First-principles data

formula; symmetry; case; experimental value; theory; remark; result
InBr3; C2/m; -; a = 6.646, b = 11.641, c = 6.633 Å (diffraction, on the paper's own axes), density 4.74 g/cm³ (monoclinic); HSE06+D3; -; "cell length a 6.794 angstrom; b-axis length 11.76 angstrom; cell length c 6.913 angstrom; ρ_calc 4.497 g/cm^3; average nearest-neighbour interatomic distance 2.689 angstrom; avg. distance from In to its 6 NNs 2.689 angstrom"
orthorhombic Mo1 Ta5 W6; Immm; -; -; SevenNet-0 (machine-learned potential); -; incompressibility 262 GPa
cubic stannic sulfide (SnS2); Fd-3m; Mg_Sn center, 6.25% Mg doping; -; DFT (r2SCAN); -; "cell length a 10.45 angstrom; average bond length at the dopant site (6 nearest neighbors) 2.606 angstrom; per-atom volume change ΔV/V0 0.240 %"
orthorhombic palladium monosilicide (110); -; 7.3 Å thin film; -; hybrid DFT (HSE06); -; vacuum work function 4.70 eV
orthorhombic Ir1 Si1 Ta1; Pnma; Al_Si center, on 1 of 8 sublattice sites; -; DFT-PBEsol; -; N(E) within ~0.4 eV of EF 0.371 states/eV per atom
HfTi5N5; C2/m; Zr substituting for Hf, 1 in 4; -; DFT (r2SCAN); -; N(E) within ~0.4 eV of EF 0.465 states/eV per atom
Mg4Ag5Zn; -; (110) film, about 9 Å thick, with In for the outermost Mg; -; MVS; -; vacuum work function 4.42 eV
monoclinic F4 Na1 V1 (001); P21/c; 11.0 Å thin film; -; hybrid DFT (HSE06); -; electron affinity 3.43 eV
orthorhombic Cu1 Ir1 Ni1 S4; Imma; Rh_Ir center, on 1 of 4 sublattice sites; -; PET-MAD-S 1.6 (machine-learned potential); -; substitutional energy -0.30 eV
Y3Ir2Ga9; C2/m; neutral O interstitial, 28-atom cell, from the pure elements; -; r2SCAN+D3(BJ); doubtful: it includes the strain energy of another functional's geometry; ΔEf -2.50 eV
AuCu4In; F-43m; Ge substituting for In, 1 in 4; -; DFT-PBEsol; -; N(E) within ~0.4 eV of EF 0.359 states/eV per atom
BeGaAlSe4; I-4; Pb substituting for Al, 1 in 8; -; DFT (r2SCAN); doubtful: the moment doesn't fit the electron count, so bands are partly filled on this k-mesh; "net spin magnetisation per cell 0.750 Bohr magnetons; largest atomic spin magnetic moment 0.090 Bohr magnetons"
tetragonal Al9 Cu2 Ir1; P4/mmm; neutral V_Al center (site 1 of 4), 48-atom simulation cell; -; hybrid DFT (HSE06); -; N(E) within ~0.4 eV of EF 0.275 states/eV per atom
Cs5CuBi2; R-3m; (10-10) surface, 9.3 Å film; -; DFT (r2SCAN); -; vacuum work function 1.95 eV
Hf2STe3; Pm; -; -; HSE03; -; N(E) within ~0.4 eV of EF 0.111 states/eV per atom
Rb3RhClF5; Cm; -; -; rev-vdW-DF2; doubtful: it includes the strain energy of another functional's geometry; formation energy from the elements -2.24 eV/atom